Calculated properties

PET-MAD-S 1.6 (machine-learned potential) gives WZ gallium monoarsenide a cell volume per atom of 22.8 Å³ per atom. When GaAs (F-43m) is measured, the volume is 22.59 Å³/atom (diffraction).

WC gives rhombohedral Pb2CGe (R3m) a cell volume per atom of 25.6 Å³ per atom.

MACE-MPA-0+D3(BJ) (machine-learned potential) gives tetragonal Sr2HfPbO6 (P4/m) a cell volume per atom of 14.3 Å³ per atom.

PET-MAD-S 1.6 (machine-learned potential) predicts that trigonal Cd2HgS2Se (P3m1) (-0.8% (0001) biaxial strain) has a total energy per atom referenced to zero strain of 0.945 meV per atom and a mean in-plane normal stress in the tension-positive convention of -0.699 GPa.

DFT-PBEsol predicts that orthorhombic NbRhCoAg (Pmmm) (+3% (001) biaxial strain, out-of-plane dimension fixed) has a calculated band gap Eg of 0.00 eV.

DFT-PBEsol predicts that rhombohedral ordered Hf0.5Zr0.25Ti0.25O2 (R3m) has a directional harmonic mean hole mass ⟨1/mh*⟩⁻¹ of 0.739 m_0.

PBE+D3(BJ) gives monoclinic ZrMoSe2Te2 (Cm) (+1% strain applied along the [001] axis) a length of lattice vector a of 14.34 Å, a cell length b of 3.210 Å, a unit-cell parameter c of 6.400 Å, a ρ of 6.933 g/cm^3, a ⟨dNN⟩ of 2.655 Å and a smallest first-neighbour distance of selenium of 2.526 Å.

DFT-PBEsol predicts that trigonal ordered Sc0.5In0.5N (P3m1) has a G_VRH of 47.04 GPa, a VRH-averaged elastic modulus E of 126.8 GPa, an elastic stiffness c11 of 224.9 GPa, an elastic stiffness c12 of 124.3 GPa and an elastic stiffness c13 of 106.7 GPa.

DFT-PBE gives trigonal HgMnSe2 (P3m1) a cell volume per atom of 28.1 Å³ per atom.

GW (G₀W₀@PBE) gives monoclinic Si2GeO6 (C2) (+1% strain applied along the [010] axis) a calculated direct gap Eg,dir of 7.990 eV.

PET-OMat-S (machine-learned potential) predicts that tetragonal strontium metaniobate (P4/mmm) (+2.25% (001) biaxial strain) has a total energy per atom referenced to zero strain of 16.17 meV per atom and a mean in-plane normal stress in the tension-positive convention of 7.704 GPa.

DFT (LDA) predicts that tetragonal CaTi2Sn2 (P4/nmm) (remark: doubtful) has a density of states N(E) averaged over approximately EF ± 0.2 eV of 1.537 states/eV per atom and a spin polarisation near the Fermi level of 20.43 %.